First-principles data

With HSEsol, we obtain for InBP₂ (P-4m2) a computed direct band gap of 0.464 eV. With HSE06, we obtain for a 2D slab of InAlO₃ (in the GaAlO₃ lattice) a computed direct band gap of 2.772 eV. Calculations on In4Al2P3Sb3 (Cm) with LAK yield a computed direct band gap of 0.560 eV. With PBE+D3(BJ), we obtain for MoWS₄ (C2/m) ((100) biaxial strain, ε = -0.5%) a computed direct band gap of 1.527 eV. When unstrained Mo0.5W0.5S2 (alloy, P63/mmc) is measured, the smallest direct gap is 1.86 eV (300 K, A exciton transition energy, exciton binding not added). With HSE06@PBE, we obtain for a 2D slab of PbSe (ε_biax = +1.2% in plane) a computed direct band gap of 1.669 eV. With r2SCAN+D3(BJ), we obtain for Ga₂TeSe (R3m) a computed direct band gap of 0.897 eV. In the lab, GaTe0.5Se0.5 (alloy, monoclinic, C2/m) shows a band gap of 1.8 eV (nanostructure, photoluminescence). With PBE, we obtain for a 2D slab of WMoO₆ a computed direct band gap of 2.377 eV. With HSE06, we obtain for In₂CdF₄ (I4/mmm) (in the In₂FeF₄ lattice) a computed direct band gap of 3.156 eV. With HSE06+D3(BJ)-ATM, we obtain for Zr₃TiO₈ (Amm2) a computed direct band gap of 4.460 eV. With HSE06, we obtain for Sb₄S₃Se₃ (P2₁/m) ((001) biaxial strain, ε = +1%) a computed direct band gap of 1.521 eV. When Sb4S3Se3 (alloy, Pnma) is measured, the band gap is 1.33 eV (nanostructure, optical absorption). With HSEsol, we obtain for In₄PAs₃ (Cmm2) a computed direct band gap of 0.268 eV. Calculations on 2H delafossite CuAlO₂ with GW (G0W0 from PBEsol) yield a computed direct band gap of 3.092 eV. With HSE06@PBE, we obtain for Zr₅S₉Se (P3m1) (in the Sn₅S₉Se lattice) a computed direct band gap of 2.098 eV. Calculations on a 2D slab of InGaSe₂ with PBE0@PBE yield a computed direct band gap of 3.223 eV. With GW (G0W0 from PBE), we obtain for Al₂PAs (P3m1) a computed direct band gap of 2.587 eV. Calculations on CdS (P63/mmc) with HSE06@PBE yield a computed direct band gap of 1.653 eV. In experiments on CdS (wurtzite, P63mc), the band gap is 2.5 eV (bulk). Calculations on t-HfO₂ with PBE yield a computed direct band gap of 4.678 eV. In experiments on HfO2 (monoclinic, P21/c), the smallest direct gap is 5.61 eV (powder, 300 K, diffuse reflectance). Calculations on CaCdAsBr (Pmm2) (at 1 GPa) with HSE06@PBE yield a computed direct band gap of 2.185 eV. With PBE, we obtain for ZnTe (F-43m) (-3% biaxial strain in the (110) plane) a computed direct band gap of 1.081 eV. Experimentally, unstrained ZnTe (cubic, F-43m) has a band gap of 2.2 eV (298 K). Calculations on Hg₂ZnTe₃ (P3m1) with r2SCAN (remark: doubtful: the gap is so narrow that the bands may be crossed or inverted) yield a computed direct band gap of 0.127 eV. With PBEsol, we obtain for In₂YAl₃N₆ (Cm) (under biaxial strain of +1% in the (001) plane, other dimensions fixed) a computed direct band gap of 1.522 eV. With PBEsol, we obtain for BiAlO₃ (R3m) a computed direct band gap of 2.931 eV. With PBEsol, we obtain for K2CuAsCl6 (Fm-3m) a computed direct band gap of 1.632 eV. With B3PW91, we obtain for LiCuBr₂ (P-4m2) (under biaxial strain of +1.5% in the (001) plane, other dimensions fixed) a computed direct band gap of 2.956 eV. Calculations on a 2D slab of InSe (ε_biax = +3% in plane) with GLLB-SC yield a computed direct band gap of 1.865 eV. With PBEsol, we obtain for SnGe₃Si₂N₈ (Pm) (uniaxial strain ε = -1.5% along [100]) a computed direct band gap of 2.169 eV. With PBE, we obtain for Zn6S5Se (P3m1) a computed direct band gap of 1.858 eV. Calculations on SrHfO3 (P4/mbm) (-4.5% biaxial strain in the (110) plane, other dimensions held) with PBEsol yield a computed direct band gap of 3.499 eV. In the lab, SrHfO3 (Pnma) shows a band gap of 6.1 eV (film, spectroscopic ellipsometry). Calculations on LiLu₄AlSe₈ (F-43m) with HSE06@PBE yield a computed direct band gap of 1.464 eV. With HSE06, we obtain for zinc-blende SiGe (F-43m) (at 4 GPa) a computed direct band gap of 3.301 eV. With GW (G0W0 from PBE), we obtain for B₂NP (P3m1) a computed direct band gap of 1.833 eV. Calculations on K₂Te (Fm-3m) ([001], [110] shear strain component = +4.5%) with B3PW91 yield a computed direct band gap of 3.638 eV.